Computed values

LDA predicts that H$_{6}$PdRb$_{2}$ (space group Fm$\bar{3}$m) has a bulk modulus of 19 GPa. EAM (force field) gives Co$_{2}$Ni (space group P$\bar{3}$m1) a bulk modulus of 179 GPa. r²SCAN predicts that VMnCoNi (space group Pmmm) (remark: doubtful: it relaxed to a cell whose proportions differ from the given one's by over 8%) has a bulk modulus of 155 GPa. GGA-PBEsol gives ZrGeO4 (space group Cmmm) a bulk modulus of 218 GPa. In the lab, ZrGeO4 (I41/a) shows a bulk modulus of 238 GPa (high-pressure angle-dispersive powder X-ray diffraction). PET-OMat-S (machine-learned potential) predicts that Al$_{4}$Ni$_{5}$W (space group P4/mmm) has a bulk modulus of 177 GPa. MACE-MPA-0+D3(BJ) (machine-learned potential) predicts that Ag$_{2}$HgSe$_{3}$SnTe (space group Cm) has a bulk modulus of 37 GPa. MACE-MPA-0 (machine-learned potential) gives FePd2PtNi4 (space group Pm) a bulk modulus of 196 GPa. EAM (force field) predicts that Pd4CoNi4 (space group I4/mmm) has a bulk modulus of 159 GPa. PET-MAD-S 1.6 (machine-learned potential) predicts that Cd$_{4}$Po$_{2}$SSe (space group Aem2) has a bulk modulus of 43 GPa. HSE gives GeHfIrLi (space group F$\bar{4}$3m) a bulk modulus of 169 GPa. MACE-MPA-0 (machine-learned potential) predicts that SrNdPd2As2 (space group Imm2) has a bulk modulus of 76 GPa. r²SCAN gives HPRb (space group P1) (lattice parameters set to CsPH values) a bulk modulus of 6 GPa. r²SCAN gives Ca$_{4}$ClPSe$_{2}$ (space group I4/mmm) a bulk modulus of 47 GPa. PET-MAD-S 1.6 (machine-learned potential) predicts that NbW5Mo (space group Fmm2) has a bulk modulus of 208 GPa. r²SCAN gives AsNb (space group I4$_{1}$md) a bulk modulus of 171 GPa. When it is measured, the bulk modulus is 179.6 GPa (tetragonal, powder, 300 K, high-pressure XRD). r²SCAN gives AsIn$_{4}$PSb$_{2}$ (space group Amm2) (at 1 gigapascals) a bulk modulus of 56 GPa.